DFT results

Compound	Symmetry	System	Method	Remark	Result	observed
In2CoF4	I4/mmm	-	LDA	-	density of states within about 0.2 eV of the Fermi level 0.671 states/eV per atom; spin polarisation near the Fermi level -98.50 %; largest spin moment on one atom 2.638 μB	-
niobium-three-tin (Nb3Sn)	Pm-3m, cubic	-1% equibiaxial strain in (111)	PBE	doubtful	mean Fermi velocity 3.010 10⁵ m/s	-
Ge3Hf2SnO9	P3m1, trigonal	-	MACE-MPA-0 (machine-learned potential)	-	bulk modulus 108 GPa	-
HfVO4	I-4m2, tetragonal	-	MACE-MPA-0 (machine-learned potential)	-	volume 13 Å³/atom	-
TaTi2Al6	C222, orthorhombic	under 20 GPa pressure	LDA	doubtful: the average over energy may be far from the value at the Fermi level itself, and can even change the other way	density of states within about 0.2 eV of the Fermi level 1.069 states/eV per atom	-
InBN2	P-6m2, hexagonal	-	rSCAN	-	density of states within about 0.2 eV of the Fermi level 0.114 states/eV per atom	-
Tl2LiInCl6	P-3m1, trigonal	-2% [0001] uniaxial strain	PBE	-	energy relative to the unstrained cell 1.174 meV/atom; uniaxial stress, positive in tension -0.547 GPa	-
Pt2Sb3	P63/mmc, hexagonal	-	SevenNet-0 (machine-learned potential)	without LO-TO splitting	highest zone-center phonon 128 cm-1	-
HfSSe	P-3m1	at 2 GPa	rev-vdW-DF2	doubtful: the gap is so narrow that the bands may be crossed or inverted	calculated band gap 0.1 eV	-
silicon(IV) oxide (SiO2)	I41/amd, tetragonal	+4.5% biaxial strain in (100), no Poisson relaxation	PBEsol	without LO-TO splitting	highest zone-center phonon 892 cm-1	unstrained SiO2 (P42/mnm): highest zone-centre phonon = 966.2 cm⁻¹ (Raman)
CoCu	P3m1, trigonal	-	WC	-	magnetic moment 0.8 μB/atom	-
RhO2	-	sheet	PBE	-	work function 7.2 eV	-
scandium orthoniobate (ScNbO4)	P-4m2, tetragonal	under 3 GPa pressure	PBEsol	-	calculated band gap 1.8 eV	ScNbO4 (monoclinic wolframite-type, P2/c) at ambient pressure: band gap = 4.8 eV (powder, UV-vis diffuse reflectance)
tetragonal CsO2	I4/mmm	+2% biaxial strain in the (001) plane	SevenNet-l3i5 (machine-learned potential)	-	lowest optical phonon at the zone centre (negative if imaginary) 78.55 cm⁻¹	-
Nb5Ti3N8	P2/m	-1% uniaxial strain along [010]	optB88-vdW	doubtful: the average over energy may be far from the value at the Fermi level itself, and can even change the other way	density of states within about 0.4 eV of the Fermi level 0.448 states/eV per atom	-
TaNbP2	Imm2, orthorhombic	+0.75% [010] uniaxial strain	PBE	-	longest distance from P to its first shell of neighbours 2.550 Å; mean transverse strain -0.232 %	-
chalcopyrite magnesium silicon nitride	-	-	PBE	-	energy relative to the Pna21 structure 29.51 meV/atom	-
Ag2Cu2PF	P4mm, tetragonal	under 5 GPa pressure	LDA	-	lattice constant a 3.781 Å; lattice constant c 5.505 Å; density 8.286 g/cm³; mean distance to the nearest neighbour 2.272 Å; shortest distance from F to its first shell of neighbours 2.237 Å; longest distance from F to its first shell of neighbours 2.373 Å	-
HgCd3S2Se2	P3m1, trigonal	+3% biaxial strain in (0001), no Poisson relaxation	Stillinger-Weber (force field)	without LO-TO splitting	highest zone-center phonon 339 cm-1	-
Eu3Sb2As2	Fdd2, orthorhombic	-	PBE+U	-	lattice constant a 15.13 Å; lattice constant b 18.62 Å; lattice constant c 6.201 Å	-
LiTaO3	R-3c	-	PBE	-	lowest optical phonon at the zone centre (negative if imaginary) -159.4 cm⁻¹	-
YLaCl6	P-6, hexagonal	+2% equibiaxial strain in (0001)	PBEsol	-	volume 25 Å³/atom	-
wolframite nickel tungsten oxide	-	+1.5% equibiaxial strain in (001)	r2SCAN	-	longest distance from Ni to its first shell of neighbours 2.101 Å; strain normal to the (001) plane -1.090 %	-
Sr2CaTi3O9	P4/mmm, tetragonal	under 4.5 GPa pressure	PET-MAD-S 1.6 (machine-learned potential)	-	volume 11 Å³/atom	-